Computed values

trigonal Hf3Nb3Al2C4 (P-3m1) was studied in WC, where its electronic density of states near the Fermi level (within about 0.4 eV) equals 0.318 states/eV per atom. triclinic potassium orthostannate (P-1) ((001) plane strained biaxially by -1.5%) was studied in MACE-MPA-0 (machine-learned potential), where its strain energy equals 1.549 meV/atom and its half-trace of the in-plane stress tensor (compression negative) equals -0.787 GPa. trigonal Pd4Au3Ag2Sn3 (P-3m1) was studied in PET-OMat-S (machine-learned potential), where its cell volume per atom equals 18 Å^3/atom. 1T-hafnium(IV) sulfide ((0001) plane strained biaxially by -2%) was studied in PBE+D3(BJ), where its a-axis lattice constant equals 3.526 Å, its c-axis lattice parameter equals 5.796 Å, its density equals 6.455 g/cm³, its ⟨d_NN⟩ equals 2.521 Å, its smallest first-neighbour distance of sulfur equals 2.521 Å and its first-shell S bond distance (max.) equals 2.521 Å. Measurements on unstrained HfS2 (CdI2 type, P-3m1) find a = 3.635 Å. Measurements on unstrained HfS2 (P-3m1) find a density of 6.03 g/cm³. trigonal Sc2Ge2Se5 (P-3m1) was studied in GW (G0W0@PBE) (remark: doubtful: differences from other cells or methods may come from unequal k-meshes, smearings or other settings), where its calculated lowest direct bandgap equals 1.081 eV. Within PBEsol, rhombohedral Sr2Cl2BrI (R3m) ((0001) plane strained biaxially by +3.6%) is found to have a calculated bandgap of 4.3 eV. Within PBEsol, PtAu (P4/mmm) is found to have a cell volume per atom of 16 Å^3/atom. Within PW91, hexagonal AuCu2Sn (P-6m2) is found to have an electronic density of states near the Fermi level (within about 0.2 eV) of 0.414 states/eV per atom and a mean magnitude of the group velocity on the Fermi surface of 9.532 10⁵ m/s. rhombohedral LaLuB6C6 (R3m) was studied in PET-OMat-S (machine-learned potential) (remark: doubtful: it relaxed to a cell whose proportions differ from the given one's by over 8%), where its formation enthalpy equals -0.1 eV/atom. trigonal Cd3HgS3Se (P3m1) (+3.6% shear, axes [1-100] and [11-20]) was studied in SevenNet-0 (machine-learned potential), where its strain energy equals 1.399 meV/atom and its σ_shear equals 0.456 GPa. Within PET-OMat-S (machine-learned potential), monoclinic CoAu2Cu3 (P2/m) ((001) plane strained biaxially by -0.5%) is found to have a strain energy of 0.532 meV/atom and a half-trace of the in-plane stress tensor (compression negative) of -1.250 GPa. Within PBEsol, triclinic Hf2ZrSi3N8 (P1) ((010) plane strained biaxially by +1%) is found to have a direction-averaged hole mass m_h (harmonic mean) of 1.379 m_e, a strain energy of 1.896 meV/atom and a half-trace of the in-plane stress tensor (compression negative) of 2.720 GPa. Within PBE, monoclinic TiSiC2 (Cm) (under 2 GPa pressure) (remark: doubtful) is found to have a conduction-band effective mass of 1.63 m_e. Li2Mg2CO (R3m) was studied in MACE-MPA-0+D3(BJ) (machine-learned potential), where its Hill-averaged shear modulus G_H equals 67.98 GPa, its isotropic Young's modulus in the Voigt–Reuss–Hill (VRH) scheme equals 163.6 GPa, its C11 equals 189.4 GPa, its C12 equals 49.38 GPa, its C13 equals 55.70 GPa and its C33 equals 135.3 GPa. ZrNi2 (Fd-3m) (at 6 GPa) was studied in PBEsol, where its a-axis lattice constant equals 6.802 Å, its density equals 8.805 g/cm³, its ⟨d_NN⟩ equals 2.543 Å, its smallest first-neighbour distance of zirconium equals 2.820 Å, its first-shell Zr bond distance (max.) equals 2.945 Å and its volume change equals -3.075 %. Experiment gives ZrNi2 (Fd-3m) at ambient pressure a = 6.902 Å (polycrystal, powder XRD). hP12-tungsten diboride (P63/mmc) was studied in r2SCAN+rVV10, where its C33 equals 715.0 GPa, its C44 equals 244.5 GPa, its polycrystalline Poisson's ratio ν (Hill average) equals 0.217, its polycrystalline longitudinal elastic wave velocity v_l equals 7.249 km/s, its transverse sound velocity v_t of the polycrystalline aggregate equals 4.357 km/s and its Debye temperature (elastic) equals 687.4 K.